Simulation summary

crystal & symmetry & system & functional & remark & result & expt. \\
\hline
Ba2Mg6In & P-3m1 & - & DFT (r2SCAN) & - & density of states within about 0.2 eV of the Fermi level 0.555 states/eV per atom & - \\
CsAgCdTe2 & I-4m2 & - & SevenNet-0 (machine-learned potential) & - & elastic constant C44 5.05 GPa; Poisson's ratio (Hill average) 0.342 & - \\
YHfIr2 & P4/mmm & - & SOGGA & - & bulk modulus 176 GPa & - \\
TiFe2Ga & Fm-3m & +0.75% biaxial strain in the (001) plane & DFT (r2SCAN) & doubtful & magnetic moment 0.9 μB/atom & - \\
Pd6Cu & R-3 & - & vdW-DF3-opt1 & - & calculated band gap 0.0 eV & - \\
C12H10Br2CdN2O4 & P-1 & - & rVV10 & - & bulk modulus 17 GPa & - \\
NbW3S3Se5 & P3m1 & under biaxial strain of +2% in the (0001) plane & r²SCAN+rVV10 & - & density of states within about 0.4 eV of the Fermi level 0.234 states/eV per atom & - \\
uranium diarsenide & Pnma & - & DFT (PBEsol) & - & density of states within about 0.4 eV of the Fermi level 1.877 states/eV per atom; spin polarisation near the Fermi level 76.72 %; largest spin moment on one atom 1.710 μB & UAs2 (P4/nmm): ordered moment 1.6 μB (for U, 4.2 K) \\
TaNb & Pmm2 & - & PET-OMat-S (machine-learned potential) & - & bulk modulus 176 GPa & - \\
Sc6ZnTe2 & P-62m & - & DFT (PBEsol) & - & formation energy -0.7 eV/atom & - \\
CF4 & Cmc21 & at 1 GPa & r²SCAN+D3(BJ) & - & volume 11 Å³/atom & CF4 (C2/c) at ambient pressure: volume 13.32 Å³/atom (diffraction) \\
Sc2Y2GaN5 & R-3m & - & optB88-vdW & - & electron effective mass 0.29 m_e & - \\
Co4Fe3Pd & P-6m2 & - & MACE-MPA-0 (machine-learned potential) & - & volume 12 Å³/atom & - \\
B1 aluminum nitride & - & uniaxially strained by -0.75% along [001] & MN12-L & - & hole mass (harmonic mean over directions) 0.677 m_e & - \\
LaAg6Si2 & P4/mmm & - & DFT (PBEsol) & - & lowest optical phonon at the zone centre (negative if imaginary) 82.49 cm⁻¹ & - \\
Ag2HgGeS2Se2 & Fmm2 & - & hybrid DFT (HSE06) & - & lattice constant a 8.066 Å; lattice constant b 8.268 Å; lattice constant c 12.01 Å; density 5.897 g/cm³; mean distance to the nearest neighbour 2.400 Å & - \\
Pd3Co2 & Cmmm & magnetic configuration: parallel & DFT (r2SCAN) & - & volume 14 Å³/atom & - \\
C4H6N4O3Se2 & P-1 & under biaxial strain of -0.8% in the (100) plane & r²SCAN+D3(BJ) & - & electron effective mass 2.97 m_e & - \\
LaYbSe2S & Cmc2_1 & uniaxially strained by +1.5% along [010] & hybrid DFT (HSE06) & 4f levels left out & calculated band gap 1.3 eV & - \\
C32H22O2 & P21/c & at 2 GPa & HSE06+D3 & - & lattice constant a 5.436 Å; lattice constant b 7.002 Å; lattice constant c 25.41 Å; density 1.531 g/cm³; mean distance to the nearest neighbour 1.143 Å; shortest distance from O to its first shell of neighbours 1.361 Å & C32H22O2 (P21/c): a = 5.729 Å (single crystal, 100 K, single-crystal X-ray diffraction, on the paper's own axes) \\
manganese ditelluride & Cmce & under biaxial strain of -1.6% in the (001) plane & DFT (LDA) & - & magnetic moment 0.7 μB/atom & - \\
Bi2Pb2O7 & Fd-3m & - & optB88-vdW & - & calculated smallest direct gap 1.711 eV & - \\
C2H6N10O2 & P-1 & - & DFT (LDA) & - & calculated band gap 3.4 eV & - \\
silver(II) fluoride & Cmce & - & rMGGAC & doubtful: a missing or small moment may come from starting with too little spin, or none & calculated band gap 0.0 eV & AgF2 (alpha-AgF2, Pbca): band gap 2.2 eV (ceramic, spectroscopic ellipsometry) \\
C16H6S6 & C2/c & at 3 GPa & HSE06+D3(BJ) & - & calculated band gap 1.8 eV & - \\
HfZr3O8 & P1 & +1.5% biaxial strain in the (001) plane & DFT (PBEsol) & doubtful & electron effective mass 1.70 m_e & - \\
TiWCo5Pt & Pmm2 & - & HSEsol & - & density of states within about 0.2 eV of the Fermi level 0.470 states/eV per atom & - \\
BaB2PbO6 & R-3 & - & DFT (LDA) & - & formation energy -2.5 eV/atom & - \\
Co2PdSi2 & P4/mbm & - & rMS-RPBEl & doubtful: it includes the strain energy of another functional's geometry & formation energy -0.5 eV/atom & - \\
Ag3AuCd2O8 & P-1 & - & hybrid DFT (HSE06) & - & calculated smallest direct gap 2.136 eV & - \\
Tl2O & R-3m & -0.75% uniaxial strain along [11-20] & rev-vdW-DF2 & - & volume 23 Å³/atom & unstrained Tl2O (R-3m): volume 22.51 Å³/atom (diffraction) \\
V3N & P6_322 & - & DFT (PBEsol) & - & volume 11 Å³/atom & - \\